{"compound": "Tl4Al6SiS13", "space_group": "I-4c2, no. 120", "method": "DFT-r2SCAN", "theoretical electronic band gap [eV]": 3.6}
{"compound": "GaO", "space_group": "P63/mmc, no. 194", "method": "rev-vdW-DF2", "theoretical smallest direct band-gap energy Eg,dir [eV]": 0.79}
{"compound": "ordered Hg2TiTe1.5S0.5", "space_group": "P-3m1, no. 164", "method": "DFT-r2SCAN", "heat of formation [eV atom⁻¹]": -0.6}
{"compound": "Y5Mo2O12", "space_group": "C2/m, no. 12", "method": "DFT-r2SCAN", "heat of formation [eV atom⁻¹]": -3.4}
{"compound": "Mg2NiCuZn2", "space_group": "C2/m, no. 12", "method": "DFT-HSE06", "volume [A^3/atom]": 15}
{"compound": "HfTiCu", "space_group": "P63/mmc, no. 194", "system": "(0001) surface", "method": "DFT-r2SCAN", "surface energy per unit area [J/m^2]": 1.9}
{"compound": "KCu3Ni3Sc(P2O7)4", "space_group": "P1", "method": "r2SCAN+U", "density [g/cm^3]": 3.84, "ΔE vs. competing phases [meV per atom]": 47}
{"compound": "BeCrV2B2O12", "space_group": "C2, no. 5", "system": "(001) surface", "method": "band alignment in G0W0 (on r2SCAN's bands)", "remark": "from the mean of two faces 0.6 eV apart", "G0W0 ionization potential [eV]": 9.96, "electron affinity χ of the lowest-energy surface from G_0W_0 [eV]": 5.69}
{"compound": "Ag2CdSiS4", "space_group": "P21/c, no. 14", "method": "derived from HSE06, and from the study of doping limits (r2SCAN, against HSE06's band edges)", "width of the Fermi-level window between the doping limits [eV]": 0.85}
{"compound": "KVO2", "space_group": "R-3m", "method": "DFT-r2SCAN", "largest atomic magnetic moment [Bohr magnetons]": 1.52, "saturation magnetic polarisation Js [T]": 0.00, "E(lowest non-FM order) − E(FM) [meV per magnetic atom]": -18}
{"compound": "LiSr3AlAs2Se2", "space_group": "P2/m", "system": "(20-3) surface", "method": "r2SCAN+rVV10", "surface energy per unit area [J/m^2]": 0.6}
{"compound": "Cs7Ca2H11", "space_group": "I4/mmm, no. 139", "system": "(001) surface", "method": "r2SCAN+rVV10", "surface energy per unit area [J/m^2]": 0.2}
{"compound": "KBiO2", "space_group": "C2/c, no. 15", "method": "DFT-r2SCAN", "volume [A^3/atom]": 19, "experimental value": "volume 18.92 Å³/atom (diffraction)"}
{"compound": "Hg7Zn8MnSe8S8", "space_group": "R3m, no. 160", "system": "(10-11) surface", "method": "r2SCAN+rVV10", "remark": "may be polar", "surface energy per unit area [J/m^2]": 0.7}
{"compound": "BaMgVN3", "space_group": "Cmcm, no. 63", "method": "DFT-HSE06", "theoretical electronic band gap [eV]": 0.7}
{"compound": "Sc6UO12", "space_group": "R-3, no. 148", "method": "DFT-HSE06", "theoretical electronic band gap [eV]": 3.9}
{"compound": "LiSrScN2", "space_group": "P21/c, no. 14", "method": "the RPA on the rivals' mixture (on r2SCAN's orbitals)", "RPA energy relative to competing phases [meV per atom]": 61}
{"compound": "B9C3N8", "space_group": "P-4m2, no. 115", "method": "DFT-r2SCAN", "magnetic moment per atom [μB per atom]": 0.0}
{"compound": "Heusler Ru2TiAl", "system": "(311) surface", "method": "DFT-r2SCAN", "surface energy per unit area [J/m^2]": 2.8}
{"compound": "Fe2Pt3Bi", "space_group": "I4/mmm", "method": "DFT-r2SCAN", "heat of formation [eV atom⁻¹]": -0.3}
{"compound": "Cu6MnHfSb6F42", "space_group": "R-3, no. 148", "method": "DFT-r2SCAN", "incompressibility [GPa]": 9}
{"compound": "CaLa2Y2W2O12", "space_group": "C2/m", "method": "DFT-r2SCAN", "modulus of rigidity (G) [GPa]": 59, "modulus of elasticity in tension [GPa]": 154}
{"compound": "Ca20PbHgSn6As6Se18", "space_group": "P-31m, no. 162", "method": "r2SCAN+rVV10", "mean surface energy of the equilibrium morphology [J/m^2]": 0.37, "fractional area of the dominant set of symmetry-equivalent faces on the Wulff polyhedron [%]": 51, "equilibrium morphology flatness": 2.83, "crystal elongation from the Wulff construction": 1, "sphericity of the Wulff shape": 0.71, "formation energy of a 5 nm nanoparticle [eV atom⁻¹]": -1.607}
{"compound": "enargite-type Cu3PS4", "method": "DD-r2SCANH with spin-orbit coupling", "theoretical electronic band gap [eV]": 2.2}